GLLB-SC gives Sc2Ge2Te5 in P-3m1 a computed smallest direct gap of 1.321 eV.
DFT (LDA) gives LaTiNO2 in Pmma (P = 15 GPa) a computed smallest direct gap of 0.554 eV.
HSE06@PBE predicts that InGaAl2N4 in P3m1 (under uniaxial strain of +1% in the [1-100] direction) has a computed smallest direct gap of 2.386 eV.
PBE0 predicts that Al2AsSb in P-4m2 (keeping the Ga2AsSb lattice) has a computed smallest direct gap of 2.604 eV.
DFT-PBEsol gives Pb4HgSnS6 in P-3m1 a computed smallest direct gap of 0.278 eV.
GW (G0W0 from PBE) gives LiCuBr2 in P-4m2 (biaxially strained by +0.75% in the (001) plane) a computed smallest direct gap of 3.105 eV.
AM05+U gives HfZr2TiO8 in I-4 a computed smallest direct gap of 3.865 eV.
GW (G0W0 from PBE) gives GaAlPAs in Pmm2 a computed smallest direct gap of 2.078 eV.
DFT-HSE06 predicts that cubic cesium tin bromide (biaxially strained by +2.4% in the (001) plane) has a computed smallest direct gap of 1.213 eV.
DFT-HSE06 predicts that zinc-blende indium nitride has a computed smallest direct gap of 0.518 eV. Experiment gives it a band gap of 0.61 eV (zincblende, direct).
DFT-HSE06 predicts that CdPbTe2 in P-4m2 (keeping the CdHgTe2 lattice) has a computed smallest direct gap of 1.491 eV.
DFT (LDA) gives W2SeTe3 in P3m1 ((0001) biaxial strain, ε∥ = -2.4%, ε⊥ = 0) a computed smallest direct gap of 0.950 eV.
r²SCAN+D4 predicts that magnesium fluoride (MgF2) in P-3m1 has a computed smallest direct gap of 7.882 eV. As measured, MgF2 (P42/mnm) has an optical gap of 11.8 eV (single crystal).
BLYP predicts that MgZn2O3 in P3m1 has a computed smallest direct gap of 1.405 eV. Experimentally, MgZn2O3 (alloy, P63mc) has a band gap of 3.99 eV (film, optical transmission).
GW (G0W0 from PBEsol) gives HfSnO4 in Cmmm (under uniaxial strain of +1.2% in the [100] direction) a computed smallest direct gap of 3.885 eV.
HSEsol predicts that Al4As3Sb in Amm2 (keeping the Ga4As3Sb lattice) has a computed smallest direct gap of 1.399 eV.
HSE03 gives InGa2P3 in I-4m2 a computed smallest direct gap of 1.948 eV.
GW (G0W0 from PBEsol) predicts that rock-salt NaCl in Fm-3m (+2% uniaxial strain along [001]) has a computed smallest direct gap of 7.930 eV. Experimentally, unstrained NaCl (Fm-3m) has a band gap of 8.7 eV (single crystal, direct).
DFT-PBEsol gives Ga2AlPAs2 in Pm a computed smallest direct gap of 1.128 eV.
GW (G0W0 from PBE) gives anatase titanium dioxide (P = 2 GPa) a computed smallest direct gap of 3.975 eV. Experiment gives TiO2 (anatase, I41/amd) at ambient pressure a smallest direct gap of 3.5 eV.
DFT-r2SCAN gives zirconium titanate (ZrTiO4) in Cmmm (biaxially strained by +1% in the (001) plane) a computed smallest direct gap of 2.663 eV. Measurements on unstrained ZrTiO4 (alloy, Pbcn) find a band gap of 3.65 eV (diffuse reflectance at room temperature).
HSE06@PBE predicts that ferroelectric lithium tantalate in R3c ((11-20) biaxial strain, ε∥ = +2.4%, ε⊥ = 0) has a computed smallest direct gap of 5.552 eV. Experiment gives unstrained LiTaO3 (R3c) a smallest direct gap of 4.9 eV (298 K).
HSE06@PBE predicts that a sheet of GeS2 (+1.5% uniaxial strain in its plane, at right angles to a shortest lattice vector) has a computed smallest direct gap of 2.754 eV.
DFT-HSE06 gives GeTiO4 in Cmmm a computed smallest direct gap of 2.909 eV.